Computed values

Q: What does PET-MAD-S 1.6 (machine-learned potential) give for Au4InGe [P-6m2]?
A: The formation energy from the elements is 0.07 eV per atom.

Q: What does GGA-PBE give for Mo2CrN3 [P-3m1, no. 164] (at 1.5 GPa)?
A: The net spin moment is 0.45 Bohr magnetons per atom.

Q: What does DFT-LDA give for Ni2In-type Rb2S?
A: The calculated direct band gap is 2.120 eV.

Task: estimate the PET-MAD-S 1.6 (machine-learned potential) result for ordered SnS0.5Se0.5 [R-3m, no. 166].
Answer: mean atomic volume 26.1 Å^3/atom

Task: estimate the GGA-PBEsol result for ordered Sr0.5Ca0.5MnBi2 [P4mm, no. 99] (-2.4% uniaxial strain along [100]) (remark: not the ground state).
Answer: net spin moment 0.97 Bohr magnetons per atom

Task: estimate the r²SCAN result for ordered Ba1.5Sr0.5ZrO4 [Amm2, no. 38] (+1.5% uniaxial strain along [001]).
Answer: a 5.890 Å, cell length b 5.890 Å, c 13.50 Å, calculated density 5.744 g cm⁻³, mean nearest-neighbour distance 2.252 Å and shortest Ba nearest-neighbour distance 2.596 Å

Q: What does Tersoff (force field) give for ordered Ge0.25Si0.75 [Cmcm, no. 63] (+4.5% uniaxial strain along [001])?
A: The elastic strain energy is 18.22 meV atom⁻¹ and the σ_uniaxial (tensile > 0) is 6.324 GPa.

Q: What does r²SCAN+D3(BJ) give for Li2Mg3As2Se [P4/mmm]?
A: The near-Fermi-level density of states (DOS, window half-width ≈ 0.2 eV) is 0.180 states/eV per atom.

Task: estimate the r²SCAN result for PbSb2O6 [P-31m] (+2.4% biaxial strain in the (10-10) plane).
Answer: c 5.539 Å, calculated density 6.649 g cm⁻³, mean nearest-neighbour distance 2.065 Å, shortest Pb nearest-neighbour distance 2.600 Å, longest center-to-vertex distance in the Pb coordination polyhedron 2.653 Å and strain along the (10-10) plane normal -1.702 %
Experiment gives unstrained PbSb2O6 (P-31m) a = 5.301, c = 5.379 Å (diffraction).

Q: What does vdW-DF-cx give for Au3In3N2Bi2 [P4mm, no. 99]?
A: The near-Fermi-level density of states (DOS, window half-width ≈ 0.2 eV) is 0.430 states/eV per atom.

Task: estimate the B3LYP result for cubic SrTiO3 [Pm-3m].
Answer: calculated direct band gap 3.838 eV
Measurements on SrTiO3 (Pm-3m) find a smallest direct gap of 3.85 eV (spectroscopic ellipsometry at room temperature).

Task: estimate the GGA-PBE result for a freestanding sheet of Sn2NBr (+1.6% uniaxial strain in its plane, at right angles to a shortest lattice vector, other dimensions held).
Answer: mean nearest-neighbour distance 2.384 Å, height difference Δz between the highest and lowest atoms 8.595 Å, shortest N nearest-neighbour distance 2.223 Å and longest center-to-vertex distance in the N coordination polyhedron 2.297 Å

Q: What does GGA-PBEsol give for Hf2Zr3TiN6 [P3m1, no. 156]?
A: The a is 3.169 Å, the c is 15.53 Å, the calculated density is 9.377 g cm⁻³, the mean nearest-neighbour distance is 2.224 Å, the shortest Hf nearest-neighbour distance is 2.221 Å and the longest center-to-vertex distance in the Hf coordination polyhedron is 2.227 Å.

Q: What does GGA-PBEsol give for ordered Ni3Ga0.5Al0.5 [P4/mmm, no. 123] (at 1.5 GPa)?
A: The change in cell volume is -0.710 %.

Task: estimate the SCAN result for o-ZrRuP.
Answer: near-Fermi-level density of states (DOS, window half-width ≈ 0.4 eV) 0.503 states/eV per atom

Task: estimate the GGA-PBEsol result for TiBiRu2O6 [R3, no. 146] (+3% biaxial strain in the (11-20) plane).
Answer: mean atomic volume 11.7 Å^3/atom